DFT results

According to PBE, GeC4Si3 (space group P3m1) has a directionally averaged hole effective mass (harmonic mean) of 0.608 m_0.
According to PBE, SnMg2SiO6 (space group R3) has a calculated bandgap of 3.39 eV.
According to PBE, HfSnO2S (space group P4/mmm) (P = 4 GPa) has a directionally averaged hole effective mass (harmonic mean) of 0.131 m_0.
At the PBE level, Ni2Ir4Ge3 (space group Amm2) shows a V/N of 13.9 A^3/atom.
According to PBEsol, rutile tin(IV) oxide (space group P42/mnm) (-1.5% uniaxial strain parallel to [001]) has a ⟨ε⊥⟩ of 0.563 %.
At the PBEsol level, tetragonal tungsten silicide shows a mass per unit volume of 9.905 g/cm3, an average nearest-neighbour interatomic distance of 2.600 Å, a lattice constant a of 3.206 Å, a lattice parameter c of 7.829 Å and a shortest interatomic distance involving W of 2.612 Å. When it is measured, the density is 9.8 g/cm³ and a = 3.213 Å (tetragonal).
According to LDA, ilmenite-type zinc metasilicate has an effective mass of electrons of 0.33 m_0.
According to PBE, VNb2TaN4 (space group R3m) (P = 4.5 GPa) has a density of states within about 0.2 eV of the Fermi energy of 0.596 states/eV per atom.
At the PBE level, La2YLuO6 (space group P3m1) (+1.5% uniaxial strain along [11-20], other dimensions held) (remark: doubtful) shows a directionally averaged hole effective mass (harmonic mean) of 4.342 m_0.
According to PBEsol, calcium ruthenium trioxide (space group Pm-3m) (constrained to the SrRuO3 lattice) has a magnetic moment per atom of 0.37 μ_B/atom.
At the PBE level, AlZr (space group R-3m) (constrained to the TiAl lattice) shows an average nearest-neighbour interatomic distance of 2.867 Å and a mean Zr-site bond distance (CN = 12) of 2.875 Å.
According to rigid-ion Morse (force field), wurtzite zinc monoxide (-0.75% biaxial strain parallel to (0001)) has an E_strain of 0.794 meV atom⁻¹ and a mean in-plane normal stress in the tension-positive convention of -1.478 GPa.
According to r2SCAN+rVV10, L12 PdFe3 (space group Pm-3m) has a magnetic moment per atom of 2.25 μ_B/atom.
According to LDA, trisodium antimonide (space group Pmm2) (P = 2 GPa) has a calculated bandgap of 0.00 eV. Experiment gives Na3Sb (α, P63/mmc) at ambient pressure a band gap of 1.1 eV.
At the PBEsol level, BiK2SbF12 (space group Cmmm) (+1.5% uniaxial strain parallel to [100]) (remark: doubtful) shows a lattice parameter b of 7.585 Å and a minimum first-shell distance around K of 2.604 Å.
According to vdW-DF-cx, silver indium ditelluride (space group R3m) (+1.6% biaxial strain parallel to (11-20)) has a density of states within about 0.2 eV of the Fermi energy of 0.196 states/eV per atom, an average Fermi velocity of 3.460 10⁵ m/s, an E_strain of 2.479 meV atom⁻¹ and a mean in-plane normal stress in the tension-positive convention of 0.715 GPa.
At the HSEsol level, TiMoN2 (space group P3m1) shows a magnetic moment per atom of 0.07 μ_B/atom.
According to HSEsol, lead hafnium oxide (space group P4mm) has a calculated direct band gap of 3.622 eV. Experiment gives PbHfO3 (perovskite, Pbam) a band gap of 3.4 eV (optical measurement).
According to r2SCAN, a nanosheet of In2SeS (remark: without LO-TO splitting) has a highest optical phonon frequency at Γ of 289 cm⁻¹.
According to PBE, Al5GaP3As3 (space group Cm) has a calculated bandgap of 1.39 eV.
At the PET-OMAD-S (machine-learned potential) level, yttrium orthotantalate (space group C2/m) (-1% uniaxial strain parallel to [100]) shows a V/N of 15.0 A^3/atom. Measurements on unstrained YTaO4 (P2/c) find a volume of 12.22 Å³/atom (diffraction).
According to PET-OMAD-S (machine-learned potential), tetragonal lanthanum oxide fluoride (space group P4/nmm) has a V/N of 16.6 A^3/atom. Experiment gives it a volume of 16.32 Å³/atom (diffraction).
At the PBE level, PtBiSb (space group R3) (-1.5% biaxial strain in the (0001) plane) shows a V/N of 25.1 A^3/atom.
At the PBEsol level, Ba3BAsO3 (space group P63/mmc) shows a calculated direct band gap of 1.689 eV.
At the PBEsol level, a nanosheet of HfZrS2Se2 shows a valence band maximum below the vacuum level of 5.91 eV.
According to PBEsol, Sn2FeNi5 (space group Amm2) (P = 15 GPa) has a magnetic moment per atom of 0.31 μ_B/atom.
According to WC, Pb2AsVO6 (space group Amm2) has a directionally averaged hole effective mass (harmonic mean) of 0.576 m_0.
At the MACE-MPA-0 (machine-learned potential) level, cubic aluminium arsenide (+0.75% uniaxial strain parallel to [111]) shows a V/N of 23.5 A^3/atom. In the lab, unstrained AlAs (F-43m) shows a volume of 22.67 Å³/atom (diffraction).
At the rev-vdW-DF2 level, MoWTe4 (space group P-6m2) shows an effective mass of electrons of 0.47 m_0.
According to MACE-MPA-0 (machine-learned potential), SnPtCuAg (space group F-43m) has a frequency of the lowest Γ-point optical mode (negative values denote imaginary frequencies) of 80.94 cm⁻¹.
According to PBEsol, CoFeMn (space group I4mm) (ε = +2% along [100], all other strain components zero) has an average nearest-neighbour interatomic distance of 2.430 Å, a minimum first-shell distance around Co of 2.421 Å and a longest center-to-vertex distance in the Co coordination polyhedron of 2.449 Å.
At the revPBE level, GaSb2BBi4 (space group P3m1) shows a density of states within about 0.2 eV of the Fermi energy of 0.290 states/eV per atom.